DFT results

PbCdSTe (#8), on the lattice of PbGeSTe | DFT (PBEsol) (remark: without LO-TO splitting) | highest-frequency Γ mode without LO–TO splitting 220 1/cm
KRhS2 (P-3m1) | PET-OMAD-S (machine-learned potential) (remark: without LO-TO splitting) | highest-frequency Γ mode without LO–TO splitting 323 1/cm
K₃HCl₂ (#164), on the lattice of Rb3HCl2 | GAM (remark: without LO-TO splitting) | highest-frequency Γ mode without LO–TO splitting 508 1/cm
Ba₃HfSnPbO₉ (#156), on the lattice of Ba3HfTiSnO9 | DFT (PBEsol) (remark: without LO-TO splitting) | highest-frequency Γ mode without LO–TO splitting 858 1/cm
RuIn₃ (#136), +1% biaxial strain in the (110) plane | DFT (PBEsol) (remark: without LO-TO splitting) | highest-frequency Γ mode without LO–TO splitting 252 1/cm
Nb2C (P-3m1) | hybrid DFT (HSE06) (remark: without LO-TO splitting) | highest-frequency Γ mode without LO–TO splitting 644 1/cm
Na₂ClBr (#166) | DFT (PBEsol) (remark: without LO-TO splitting) | highest-frequency Γ mode without LO–TO splitting 207 1/cm
YGaH₆ (#166) | hybrid DFT (HSE06) (remark: without LO-TO splitting) | highest-frequency Γ mode without LO–TO splitting 1646 1/cm
V₂WSi₆ (#21) | hybrid DFT (HSE06) (remark: without LO-TO splitting) | highest-frequency Γ mode without LO–TO splitting 471 1/cm
FrKTiCl₆ (#216) | PET-MAD-S 1.6 (machine-learned potential) (remark: without LO-TO splitting) | highest-frequency Γ mode without LO–TO splitting 324 1/cm
Ga₄As₂BiP (#82), +1.6% biaxial strain in the (110) plane, other dimensions held | DFT (r2SCAN) (remark: without LO-TO splitting) | highest-frequency Γ mode without LO–TO splitting 317 1/cm
wurtzite BP (#186), -2.4% uniaxial strain along [0001] | DFT (PBEsol) (remark: without LO-TO splitting) | highest-frequency Γ mode without LO–TO splitting 833 1/cm [expt.: unstrained BP (zinc blende, F-43m): highest zone-centre phonon 794 cm⁻¹ (300 K, Raman scattering)]
Hg₂Zn₅STe₆ (#160) | DFT (PBEsol) (remark: without LO-TO splitting) | highest-frequency Γ mode without LO–TO splitting 305 1/cm
SrHfO₃ (#63), +1.5% biaxial strain in the (001) plane | DFT (PBEsol) (remark: without LO-TO splitting) | highest-frequency Γ mode without LO–TO splitting 729 1/cm
MoNi₂ (#15) | DFT (PBEsol) (remark: without LO-TO splitting) | highest-frequency Γ mode without LO–TO splitting 275 1/cm
MgCuAl (#74), at 5 GPa | hybrid DFT (HSE06) (remark: without LO-TO splitting) | highest-frequency Γ mode without LO–TO splitting 464 1/cm